{"compound": "Ga₂CuTi", "space_group": "No. 12", "method": "PET-OMat-S (machine-learned potential)", "highest phonon frequency at q = 0 for the cell used in the calculation [1/cm]": 288.1}
{"compound": "Ca₄NPTe", "space_group": "No. 63", "method": "PET-OMat-S (machine-learned potential)", "B0 [GPa]": 52}
{"compound": "CdGeAsSb", "space_group": "No. 9", "system": "(100) biaxial strain, ε = +2%", "method": "r²SCAN", "remark": "without LO-TO splitting", "highest Γ-point phonon frequency [1/cm]": 236}
{"compound": "Mg₂SrN₂", "space_group": "No. 164", "system": "+1.5% [11̄00] uniaxial strain, lateral dimensions fixed", "method": "MN12-SX", "computed electronic band gap [eV]": 3.02}
{"compound": "CuZr₄Hf", "space_group": "No. 123", "method": "PET-OMAD-S (machine-learned potential)", "B0 [GPa]": 94}
{"compound": "Sc₃Se₂S₂", "space_group": "No. 12", "system": "(001) biaxial strain, ε = +1%", "method": "r²SCAN", "a [Å]": 12.47, "b lattice parameter [Å]": 3.760, "unit-cell parameter c [Å]": 6.541, "density ρ [g/cc]": 3.918, "nearest-neighbor distance averaged over all atoms [Å]": 2.640, "shortest S–X distance (X in the first shell) [Å]": 2.625}
{"compound": "Zr4Rh4AsP3", "space_group": "P-43m", "method": "r²SCAN", "computed electronic band gap [eV]": 1.54}
{"compound": "W3V2C5", "space_group": "P-6m2", "method": "r²SCAN+SOC", "average volume per atom [A^3/atom]": 10.0}
{"compound": "MgGeAs₂", "space_group": "No. 122", "method": "rev-vdW-DF2", "computed electronic band gap [eV]": 0.68}
{"compound": "Cd₃Sn₂Se₂Te₃", "space_group": "No. 160", "method": "optB88-vdW", "computed electronic band gap [eV]": 0.00}
{"compound": "beta-Nb₂C", "method": "HISS", "near-Fermi-level density of states (DOS, window half-width ≈ 0.4 eV) [states/eV per atom]": 0.313}
{"compound": "In₄O₅Te", "space_group": "No. 12", "method": "PBEsol", "remark": "without LO-TO splitting", "highest Γ-point phonon frequency [1/cm]": 680}
{"compound": "B7NP6", "space_group": "I-4m2", "system": "-3.6% uniaxial strain along [001]", "method": "AM05", "computed electronic band gap [eV]": 0.33}
{"compound": "CuNiLaCa", "space_group": "No. 38", "method": "r²SCAN+rVV10", "near-Fermi-level density of states (DOS, window half-width ≈ 0.2 eV) [states/eV per atom]": 0.724, "average vF [10⁵ m/s]": 3.563}
{"compound": "TlAlK₂I₆", "space_group": "No. 146", "method": "HISS", "computed minimum vertical band gap [eV]": 3.225}
{"compound": "Li₄OI₂", "space_group": "No. 139", "method": "PBEsol", "average volume per atom [A^3/atom]": 17.9}
{"compound": "Fr2CsK3Br6", "space_group": "C2/m", "method": "HSEsol+SOC", "computed minimum vertical band gap [eV]": 4.885}
{"compound": "chalcopyrite ZnGeP₂", "system": "(110) biaxial strain, ε = +1%", "method": "LDA", "computed electronic band gap [eV]": 1.03, "experiment": "unstrained ZnGeP2 (chalcopyrite, I-42d): band gap = 2.2 eV (298 K)"}
{"compound": "cubic CdTe", "system": "+0.8% uniaxial strain parallel to [110]", "method": "MS2", "average volume per atom [A^3/atom]": 34.7, "experiment": "unstrained CdTe (F-43m): volume = 34.01 Å³/atom (diffraction)"}
{"compound": "Zn₂CsRbAs₂", "space_group": "No. 164", "method": "SevenNet-l3i5 (machine-learned potential)", "wavenumber of the lowest-lying optical phonon at the Brillouin zone centre (negative if imaginary) [1/cm]": 34.96}
{"compound": "MoW₄Nb₃", "space_group": "No. 123", "method": "PET-OMat-S (machine-learned potential)", "c44 [GPa]": 64.58, "Poisson's ratio from the Hill-averaged bulk and shear moduli": 0.352, "longitudinal wave speed cL in a polycrystal [km/s]": 5.016, "transverse sound velocity vt of the polycrystalline aggregate [km/s]": 2.399, "θD from the mean sound velocity [K]": 313.5}
{"compound": "CuHf₂ZrN", "space_group": "No. 123", "method": "PBEsol", "wavenumber of the lowest-lying optical phonon at the Brillouin zone centre (negative if imaginary) [1/cm]": 86.24}
{"compound": "Al₃Ga₂InAs₄Sb₂", "space_group": "No. 8", "system": "+3% [100] uniaxial strain, lateral dimensions fixed", "method": "PBEsol", "remark": "without LO-TO splitting", "highest Γ-point phonon frequency [1/cm]": 337}
{"compound": "Zn₃Cd₂Se₃Te₂", "space_group": "No. 160", "system": "(112̄0) biaxial strain, ε = -0.5%", "method": "Stillinger-Weber (force field)", "remark": "without LO-TO splitting", "highest Γ-point phonon frequency [1/cm]": 314}